Computed values

Formula  Space group  Theory  Volume [Å^3/atom]  measured
CdZn12  I4/mmm  DFT-r2SCAN  15  -
TiSiO4 (titanium orthosilicate)  I-4  DFT-r2SCAN  20  -
PbSb2O6-type manganese antimonate  -  r2SCAN+U  12  volume 12.16 Å³/atom (298 K, diffraction)
Sr2H2IBr  P4/nmm  r2SCAN+rVV10  24  -
MgCaNa2F6  P21/c  DFT-r2SCAN  13  -
NbCsS3  P63mc  r2SCAN+rVV10  28  -
GaZn2Nb  P4/mmm  DFT-r2SCAN  15  -
SnTi3C2  P-3m1  DFT-r2SCAN  13  -
K2GeCl6  P63mc  DFT-r2SCAN  26  -
InLi2NaP2  I-42d  DFT-r2SCAN  20  -
Sc2ZrAlC2  P63/mmc  DFT-PBEsol  16  -
wurtz-stannite CdLi2GeO4  -  r2SCAN+rVV10  11  volume 11.65 Å³/atom (diffraction)
Ga4AuMg  I4/mcm  DFT-r2SCAN  18  -
Sr6Li17Si6  Fm-3m  DFT-r2SCAN  21  -
RbRuP  P4/nmm  vdW-DF3-opt2  29  -
CuSe (copper(II) selenide)  F-43m  DFT-PBEsol  20  CuSe (P63/mmc): volume 19.31 Å³/atom (diffraction)
DyMgCu4  F-43m  DFT-r2SCAN  15  -
LiCa2ScO4  I4/mmm  DFT-r2SCAN  12  -
GaCl (gallium monochloride)  Fm-3m  r2SCAN+D3  29  -
LuAsOI  P-3m1  rev-vdW-DF2  23  -
NiSrGe2  Cmcm  r2SCAN+rVV10  19  -
ScSiTe3  R-3  r2SCAN+rVV10  31  -
Cu2Li  P-62m  DFT-r2SCAN  12  -
TiNi2Be  Fm-3m  DFT-PBE  11  -
Li5BCH2  P-6m2  DFT-r2SCAN  10  -
Be (beryllium)  P6/mmm  DFT-r2SCAN  8  Be (P63/mmc): volume 8.11 Å³/atom (diffraction)
TiWC2  P63/mmc  DFT-r2SCAN  10  -
SrPb(CO3)2  Pm  DFT-r2SCAN  14  -
Na2TaNbS4  P-6m2  DFT-r2SCAN  18  -
PtNa2H6  Fm-3m  r2SCAN+rVV10  10  -
Cu5Li9Si5  R3m  DFT-r2SCAN  12  -
Li2BaP2  I4/mmm  r2SCAN+rVV10  20  -